DFT results

HfO₂ (P4₂/nmc)
functional: PBE+D3(BJ)
remark: without LO-TO splitting
highest zone-center phonon: 659 cm⁻¹
measured: HfO2 (monoclinic, P21/c): highest zone-centre phonon 774 cm⁻¹ (highest Raman-active mode, Raman spectroscopy)

Al₂NP (P3m1)
functional: MS2
theoretical band gap: 0.00 eV

K₂CuAs (Cmcm)
functional: DFT (PBE)
hole mass (harmonic mean over directions): 1.670 m_e

zinc-blende ZnTe, -3% biaxial strain in (110), no Poisson relaxation
functional: DFT (PBE)
lowest optical phonon at the zone centre (negative if imaginary): 185.0 cm⁻¹

Hf₄TiN₅ (C2/m)
functional: DFT (PBEsol)
shortest distance from Hf to its first shell of neighbours: 2.184 Å
longest distance from Hf to its first shell of neighbours: 2.276 Å

CoPt₃Cu₃ (Imm2), biaxially strained by +2.25% in the (001) plane
functional: DFT (PBEsol)
volume: 13.3 Å³ per atom

La₄BiSb (Cmcm)
functional: DFT (PBEsol)
remark: doubtful: it includes the strain energy of another functional's geometry
energy relative to the I4mm order: 1.930 meV/atom

rock-salt LaAs, ε_[111] = -0.5%, uniaxial
functional: rSCAN
remark: doubtful
density of states within about 0.2 eV of the Fermi level: 0.038 states/eV per atom

RuBi₂FeO₆ (R3)
functional: PET-OMat-S (machine-learned potential)
lowest optical phonon at the zone centre (negative if imaginary): 84.96 cm⁻¹

TbH2 (Fm-3m)
functional: LDA (VWN)
remark: not the ground state
magnetic moment: 1.96 μB per atom

Bi4PO4I (C2/m), -2% biaxial strain in the (010) plane
functional: SevenNet-l3i5 (machine-learned potential)
energy relative to the unstrained cell: 4.522 meV/atom
mean in-plane stress, positive in tension: -1.821 GPa

GeGa₂Te₄ (I4̄m2)
functional: PET-OMAD-S (machine-learned potential)
remark: without LO-TO splitting
highest zone-center phonon: 192 cm⁻¹

GeTiO₄ (Cmmm), with the lattice vectors of GeSiO₄
functional: HSEsol
theoretical smallest direct gap: 3.144 eV

InBAsSb (P3m1)
functional: PBE+D3
bulk modulus: 66 GPa

Na₃V₆N₁₁ (P4bm), ε = -3% along [100], all other strain components zero
functional: r2SCAN+D3(BJ)
hole mass (harmonic mean over directions): 1.604 m_e
energy relative to the unstrained cell: 3.854 meV/atom
uniaxial stress, positive in tension: -2.991 GPa

Ba₃ZrHf₂O₉ (P4/mmm), ε_[001] = -1.5%, uniaxial
functional: DFT-LDA
volume: 13.9 Å³ per atom

ScInAlN₃ (P3m1)
functional: PET-MAD-S 1.6 (machine-learned potential)
elastic constant C44: 123.4 GPa
Poisson's ratio (Hill average): 0.245
longitudinal speed of sound in a polycrystal: 8.188 km/s
transverse speed of sound in a polycrystal: 4.758 km/s
elastic Debye temperature: 713.4 K

CdSiCS (P3m1), -1% uniaxial strain along [0001]
functional: HSE06 hybrid DFT
theoretical smallest direct gap: 2.090 eV

monoclinic ZrO₂ (P2₁/c)
functional: HSE06@PBE
theoretical smallest direct gap: 5.678 eV
measured: smallest direct gap 5.3 eV (monoclinic, electron energy loss spectroscopy)

KYHf₂O₆ (I4̄2m)
functional: DFT (PBEsol)
theoretical smallest direct gap: 4.182 eV

Na₂VF₆ (P3̄1m)
functional: PET-OMat-S (machine-learned potential)
bulk modulus: 42 GPa

Fe₂Pt₃Ni (P2/m), shear strain of +3% between the [001] and [010] directions
functional: MACE-MPA-0 (machine-learned potential)
energy relative to the unstrained cell: 3.099 meV/atom
shear stress: 2.382 GPa

RhIrO4 (Cmmm)
functional: PW91
density of states within about 0.2 eV of the Fermi level: 0.540 states/eV per atom

Fe₆TeSe₅ (R3), under 2 GPa pressure
functional: RPBE
largest spin moment on one atom: 2.746 μB